1. LaTaNbAu2 in #119: HSE06 theoretical band gap 0.00 eV
2. Ca4SSe3 in P4/mmm: r2SCAN shear modulus (Hill average) 37.59 GPa, Young's modulus (Hill average) 91.51 GPa, elastic constant C11 101.8 GPa, elastic constant C12 39.47 GPa, elastic constant C13 20.46 GPa
3. BaIn2O4 in P21/m: r2SCAN lattice constant a 6.379 Å, lattice constant b 4.352 Å, lattice constant c 8.089 Å, density 6.496 g/cm³, mean distance to the nearest neighbour 2.240 Å, β of the conventional cell 101.2 °
4. InGa4P4Sb in #160, applied [11-20]–[1-100] shear of +4.5%: PBEsol (remark: without LO-TO splitting) highest zone-center phonon 366 cm⁻¹
5. Au3Zn2 in #71: HSE12 density of states within about 0.2 eV of the Fermi level 0.190 states/eV per atom
6. TaAs in #109: HSE06 volume 17.2 Å³ per atom
7. LuNbS4 in #15: HLE17 theoretical band gap 0.58 eV
8. Pb2Ti3O8 in #12: SevenNet-l3i5 (machine-learned potential) bulk modulus 78 GPa
9. ScTiPt4Al2 in P4/mmm: BLYP density of states within about 0.2 eV of the Fermi level 0.586 states/eV per atom
10. V3Ru in #223: mBEEF (remark: doubtful: the average over energy may be far from the value at the Fermi level itself, and can even change the other way) density of states within about 0.2 eV of the Fermi level 0.796 states/eV per atom
11. In2Te in #164: PBEsol elastic constant C13 30.36 GPa, elastic constant C33 50.99 GPa, elastic constant C44 28.11 GPa, Poisson's ratio (Hill average) 0.276, longitudinal speed of sound in a polycrystal 2.845 km/s, transverse speed of sound in a polycrystal 1.583 km/s
12. W in #223, +2.4% isotropic strain within the (110) plane: HSE06 volume 16.5 Å³ per atom; vs experiment: unstrained W (Pm-3n): volume 16.42 Å³/atom (diffraction)
13. Sc3GeTe2 in Immm, on the lattice of Sc3SiTe2: WC density of states within about 0.2 eV of the Fermi level 0.419 states/eV per atom
14. SnSi3 in #160: rev-vdW-DF2 (remark: doubtful: it includes the strain energy of another functional's geometry) formation energy 0.14 eV per atom
15. Au3InSb2 in I4/mmm: r2SCAN (remark: without LO-TO splitting) highest zone-center phonon 146 cm⁻¹
16. Rb2VF4 in #139, +1% isotropic strain within the (001) plane: LC-ωPBE volume 17.8 Å³ per atom